First-principles data

Compound; Space group; Case; Functional; Remark; Result; measured
Co3NiSi8; R-3m; (0001) plane strained biaxially by -3%; GFN1-xTB (tight binding); -; volume 13.6 Å³/atom; -
Li5ZrNAs2; P4/mmm; -; MACE-MPA-0 (machine-learned potential); -; "shear modulus (Hill average) 40.80 GPa; Young's modulus (Hill average) 101.0 GPa; elastic constant C11 112.0 GPa; elastic constant C12 29.09 GPa; elastic constant C13 30.44 GPa; elastic constant C33 191.2 GPa"; -
cubic CsPbF3; Pm-3m; -; PBE+D3(BJ); -; theoretical smallest direct gap 2.779 eV; -
MgZnO2; Cmmm; -; PBE+D3; -; lowest optical phonon at the zone centre (negative if imaginary) 23.50 cm⁻¹; -
K2CaFeF7; Imma; -; DFT-r2SCAN; -; theoretical gap between filled and empty bands at the mesh's k-points, which can be wider than the band gap (0 if under 0.1 eV) 2.81 eV; -
SnGeO4; I-4m2; -; PBE+D3(BJ); without LO-TO splitting; highest zone-center phonon 753 cm-1; -
MoPI; P-6m2; -; rev-vdW-DF2; -; "lattice constant a 3.691 Å; lattice constant c 12.39 Å; density 5.765 g/cm³; mean distance to the nearest neighbour 2.582 Å"; -
K2LaScTe4; C2/m; -; DFT-PBEsol; -; volume 34.5 Å³/atom; -
Ti4MoN5; C2/m; (001) plane strained biaxially by -3%; DFT-PBEsol; -; "density of states within about 0.2 eV of the Fermi level 0.360 states/eV per atom; energy relative to the unstrained cell 34.60 meV/atom; mean in-plane stress, positive in tension -20.44 GPa"; -
Ga2AlN3; Cmc2_1; (001) plane strained biaxially by -1.6%; DFT-PBEsol; -; "lattice constant a 3.108 Å; lattice constant b 16.13 Å; lattice constant c 5.167 Å; density 5.344 g/cm³; mean distance to the nearest neighbour 1.893 Å; shortest distance from Al to its first shell of neighbours 1.868 Å"; -
MnCoNi6; C2/m; (001) plane strained biaxially by -0.5%; DFT-PBE; -; volume 11.1 Å³/atom; -
MoCrSb4; P2; with the lattice vectors of MoCrBi4; DFT (LDA); -; "density of states within about 0.4 eV of the Fermi level 0.833 states/eV per atom; largest spin moment on one atom 3.001 μB"; -
HfP; Fm-3m; -; PET-OMAD-S (machine-learned potential); -; volume 17.4 Å³/atom; -
Si2CGe; Pmm2; -; DFT (LDA); -; density of states within about 0.2 eV of the Fermi level 0.122 states/eV per atom; -
Ni3Cd3AlAs; Pmm2; under an applied pressure of 7.5 GPa; DFT-PBEsol; -; "longest distance from Ni to its first shell of neighbours 2.917 Å; change in volume -5.677 %"; -
orthorhombic PtSi; Pnma; -; SCAN; doubtful: it includes the strain energy of another functional's geometry; formation energy -0.81 eV/atom; formation enthalpy = -120 kJ/mol (298.15 K)